Calculated properties

Compound, Space group, Case, experiment, Functional, Remark, Result
Co2PtPd, Pmmm, -1.5% biaxial strain in the (001) plane, -, PET-OMat-S (machine-learned potential), -, volume 13.0 Å³/atom
PbNi2O3, Cmmm, at 4 GPa, -, DFT-LDA, doubtful, volume 12.3 Å³/atom
GaAl2As2Sb, P3m1, -, -, DFT-LDA, without LO-TO splitting, highest zone-center phonon frequency 370 cm-1
Nb7Ni6 mu phase, -, -, -, RPBE, -, volume 14.8 Å³/atom
HfZrTi2O8, Cmm2, -, -, r2SCAN meta-GGA, -, hole mass (harmonic mean over directions) 2.491 m_e
LuFeCrO4, R3m, +3.6% uniaxial strain along [0001], -, DFT (PBE), -, net magnetic moment 1.07 μB/atom
LuTaO4, I-4m2, -, -, r2SCAN meta-GGA, doubtful, mean electron effective mass 0.52 m_e
NiRhF5, Cmcm, -, -, r2SCAN meta-GGA, -, largest spin moment on one atom 1.770 μB
monoclinic AlNbO4, -, "+4.5% biaxial strain in the (100) plane, other dimensions held", -, optB86b-vdW, -, mean electron effective mass 1.65 m_e
NbV2MoS6, R3, -, -, optB86b-vdW, -, net magnetic moment 0.07 μB/atom
Sr2SnS4, Ama2, "+2.4% biaxial strain in the (010) plane, other dimensions held", -, MACE-MPA-0 (machine-learned potential), -, "energy relative to the unstrained cell 8.080 meV/atom; mean in-plane stress, positive in tension 1.816 GPa"
Cd2Zn2S3Se, P3m1, +1.2% uniaxial strain along [1-100], -, HSE06@PBE, -, theoretical band gap 1.62 eV
ordered Sn0.25Si0.25Ge0.5, R3m, +1.6% biaxial strain in the (0001) plane, -, DFT (PBE), -, "density of states within about 0.2 eV of the Fermi level 0.060 states/eV per atom; energy relative to the unstrained cell 4.887 meV/atom; mean in-plane stress, positive in tension 1.962 GPa"
InScNAs, P3m1, -, -, DFT (PBEsol), doubtful: it includes the strain energy of another functional's geometry, formation energy -0.61 eV/atom
NbMoN2, P-3m1, -, -, DFT (PBEsol), -, density of states within about 0.2 eV of the Fermi level 0.383 states/eV per atom; mean Fermi velocity 6.108 10⁵ m/s
ordered HgSe0.4Te0.6, R3m, -, -, PET-MAD-S 1.6 (machine-learned potential), -, elastic constant C44 7.85 GPa; Poisson's ratio (Hill average) 0.385; longitudinal speed of sound in a polycrystal 2.653 km/s; transverse speed of sound in a polycrystal 1.149 km/s; elastic Debye temperature 120.2 K
RuCoSi4, R-3m, -, -, DFT (PBEsol), -, volume 13.6 Å³/atom
AgCu5Sn2, Pm, -1% biaxial strain in the (010) plane, -, DFT (PBEsol), -, longest distance from Ag to its first shell of neighbours 2.875 Å; strain normal to the (010) plane 1.198 %
BaFe2NbO6, R3, -, -, DFT (PBEsol), -, net magnetic moment 0.01 μB/atom
PtPb, P63/mmc, -0.5% biaxial strain in the (10-10) plane, unstrained PtPb (P63/mmc): volume 21.49 Å³/atom (diffraction), DFT (PBE), -, volume 22.9 Å³/atom
Sc3InAlN5, Imm2, -0.75% biaxial strain in the (001) plane, -, DFT (PBE), -, volume 11.2 Å³/atom
LiAgTa2O6, R3, "-1.5% biaxial strain in the (0001) plane, other dimensions held", -, DFT (PBE), doubtful, hole mass (harmonic mean over directions) 1.859 m_e
WPb2, P6222, -, -, DFT (PBE), -, volume 22.8 Å³/atom
ordered Sc0.5Al0.5N, P4/mmm, -, -, DFT (PBEsol), without LO-TO splitting, highest zone-center phonon frequency 630 cm-1
TiNbC2, Imma, -, -, DFT (PBEsol), -, volume 10.5 Å³/atom
PbO, -, "sheet, +2% biaxial strain in its plane", -, DFT-LDA, -, "energy relative to the unstrained cell 5.591 meV/atom; mean in-plane stress, positive in tension 1.107 N/m"
rutile TiO2, P42/mnm, +0.75% biaxial strain in the (001) plane, "unstrained TiO2 (rutile, P42/mnm): smallest direct gap 3.2 eV", GW (G0W0@PBE), -, theoretical smallest direct gap 3.052 eV
ordered PbSe0.75Te0.25, C2/m, -0.75% biaxial strain in the (100) plane, -, DFT (PBEsol), -, lattice constant a 14.63 Å; lattice constant b 4.343 Å; lattice constant c 7.513 Å; density 8.426 g/cm³; mean distance to the nearest neighbour 3.065 Å; shortest distance from Se to its first shell of neighbours 3.045 Å
WCrO6, P4/mmm, -, -, DFT (PBEsol), -, density of states within about 0.2 eV of the Fermi level 0.429 states/eV per atom
RuVO4, Cmmm, +3% biaxial strain in the (001) plane, -, BLYP, -, density of states within about 0.2 eV of the Fermi level 0.515 states/eV per atom
Mg10ZnAs, Amm2, -, -, DFT (PBE), -, density of states within about 0.4 eV of the Fermi level 0.383 states/eV per atom
ZnGeN2, R3m, -, "ZnGeN2 (Pna21): highest zone-centre phonon 785.9 cm⁻¹ (single crystal, polarized micro-Raman)", PBE+D3(BJ), without LO-TO splitting, highest zone-center phonon frequency 739 cm-1